DFT results

With DFT (LDA), we obtain for 1T-tantalum disulfide an elastic constant C13 of 18.65 GPa, an elastic constant C33 of 74.24 GPa and an elastic constant C44 of 28.00 GPa. Calculations on tetragonal NbZrWN$_3$ [I4mm, tetragonal] with DFT (PBE) yield a calculated band gap of 0.00 eV. With LAK, we obtain for rhombohedral ZrMoC$_2$ [R-3m, rhombohedral] (-1.2% [0001] uniaxial strain) a density of states within about 0.2 eV of the Fermi level of 0.304 states/eV per atom and a mean Fermi velocity of 5.289 10⁵ m/s. Calculations on rhombohedral Nb$_3$Ta$_3$PtAl [R3, rhombohedral] with SevenNet-l3i5 (machine-learned potential) yield a bulk modulus of 192 GPa. With DFT (PBEsol), we obtain for rhombohedral nickel oxide [R-3m, rhombohedral] (+1% (11-20) biaxial strain) (remark: doubtful) a hole mass (harmonic mean over directions) of 0.808 m_e. As measured, unstrained NiO (rocksalt, Fm-3m) has a hole mass of 6 m_e. Calculations on cubic zinc arsenide [Pn-3m, cubic] (P = 3 GPa) with DFT (PBEsol) (remark: doubtful) yield a density of states within about 0.2 eV of the Fermi level of 0.159 states/eV per atom. Calculations on rhombohedral CuSnF$_6$ [R-3, rhombohedral] (-2% [0001] uniaxial strain) with PET-OMat-S (machine-learned potential) yield a volume of 14.1 Å³ per atom. Measurements on unstrained CuSnF6 (R-3) find a volume of 13.12 Å³/atom (diffraction). Calculations on trigonal InAl$_3$N$_4$ [P3m1, trigonal] (P = 8 GPa) with DFT (PBEsol) yield an electron effective mass of 0.29 electron masses. Calculations on rhombohedral Sb$_2$Se$_2$Te [R3m, rhombohedral] (+2% (0001) biaxial strain) with PBE+D3 yield an energy relative to the unstrained cell of 5.637 meV/atom and a mean in-plane stress, positive in tension of 1.549 GPa. With SevenNet-l3i5 (machine-learned potential), we obtain for Hg3Al2S6 [R3] a volume of 25.5 Å³ per atom. With PBE0, we obtain for cubic Ba$_2$SnTiO$_6$ [Fm-3m, cubic] (-2% (001) biaxial strain) a calculated band gap of 5.19 eV. With DFT (LDA), we obtain for Zr3Mg [Pm-3n] a lowest optical phonon at the zone centre (negative if imaginary) of 90.87 cm⁻¹. Calculations on tetragonal tantalum phosphide [I4$_1$md, tetragonal] (+1.12% shear, axes [100] and [001]) with DFT (PBEsol) (remark: without LO-TO splitting) yield a highest zone-center phonon of 410 cm⁻¹. In experiments on unstrained TaP (non-centrosymmetric body-centred tetragonal (NbAs type), I41md), the highest zone-centre phonon is 410.9 cm⁻¹ (single crystal, 300 K, polarized micro-Raman). With DFT (PBE), we obtain for tetragonal CuCo$_7$ [P4/mmm, tetragonal] (-1.5% (001) biaxial strain) a volume of 10.9 Å³ per atom. Calculations on tetragonal MnCo$_3$ [P4/mmm, tetragonal] ((001)-plane biaxial strain: +2%, cell clamped out of plane) with revPBE yield a magnetic moment of 2.20 μB per atom. Experiment gives unstrained Co0.75Mn0.25 (alloy, Fm-3m) a saturation moment per atom of 0.5 μB (magnetisation). Calculations on trigonal GeSi$_3$O$_8$ [P3, trigonal] (+0.8% [0001] uniaxial strain) with PBE+D3(BJ) yield a calculated smallest direct gap of 4.747 eV. Calculations on orthorhombic SiGe [Pmm2, orthorhombic] ((001)-plane biaxial strain: +2.4%, cell clamped out of plane) with GFN1-xTB (tight binding) (remark: without LO-TO splitting) yield a highest zone-center phonon of 359 cm⁻¹. Experiment gives Si0.5Ge0.5 (diamond-type random alloy, Fd-3m) a highest zone-centre phonon of 490 cm⁻¹ (film, 300 K, Raman scattering). Calculations on monoclinic PtNi$_6$ [C2/m, monoclinic] (ferromagnetic) with DFT (LDA) yield a magnetic moment of 0.54 μB per atom. With DFT (r2SCAN), we obtain for cubic BaSrMnWO6 [F-43m, no. 216] (under 8 GPa) (remark: doubtful: the k-mesh, or the interpolation on it, may be too coarse) a magnetic moment of 0.38 μB per atom. Calculations on cubic Mg$_2$CeLa [Fm-3m, cubic] (+1% (001) biaxial strain) with DFT (LDA) yield a magnetic moment of 0.23 μB per atom. Calculations on rhombohedral PdNi [R-3m, rhombohedral] (+0.75% (0001) biaxial strain) with DFT (PBE) yield a magnetic moment of 0.54 μB per atom. Calculations on monoclinic Ge$_2$N$_2$O [Cc, monoclinic] (+0.5% [010] uniaxial strain) with DFT (r2SCAN) yield a calculated band gap of 3.03 eV. Calculations on monoclinic K$_2$P$_4$S$_7$ [C2/c, monoclinic] with HSE06@PBE yield a calculated band gap of 2.38 eV. With vdW-DF2, we obtain for SnReS4 [P3m1] a magnetic moment of 0.14 μB per atom. With DFT (r2SCAN), we obtain for a sheet of WMoO$_6$ (uniaxial Δa/a$_0$ = +2.4% at fixed transverse dimensions, with a the shortest lattice vector) (remark: doubtful) an ionization energy of 8.46 eV. Calculations on monoclinic Li$_3$Fe$_2$CoO$_6$ [C2/m, monoclinic] with PBE+U yield a volume of 9.0 Å³ per atom. Calculations on Ga2SeS [P63mc] (+1.5% biaxial strain in the (0001) plane, other dimensions held) with PBE+D3(BJ) yield a lowest optical phonon at the zone centre (negative if imaginary) of 21.83 cm⁻¹. With GFN1-xTB (tight binding), we obtain for orthorhombic CoNi$_4$Si$_{10}$ [Immm, orthorhombic] (-2% (100) biaxial strain) an energy relative to the unstrained cell of 5.054 meV/atom and a mean in-plane stress, positive in tension of -2.761 GPa. Calculations on tetragonal HfZr$_3$N$_4$ [P4/mmm, tetragonal] (+2.4% (001) biaxial strain) with r2SCAN+rVV10 yield a density of states at the Fermi level of 0.315 states/eV per atom. Calculations on B2 TiRu with DFT (r2SCAN) yield a density of states within about 0.2 eV of the Fermi level of 0.233 states/eV per atom and a mean Fermi velocity of 6.961 10⁵ m/s. Calculations on zinc-blende GaAs [F-43m] (-1.5% biaxial strain in the (110) plane) with GFN1-xTB (tight binding) yield an energy relative to the unstrained cell of 3.658 meV/atom and a mean in-plane stress, positive in tension of -1.655 GPa. Calculations on tetragonal TlAlTe$_2$ [I4/mcm, tetragonal] with DFT (PBEsol) yield an elastic Debye temperature of 168.6 K.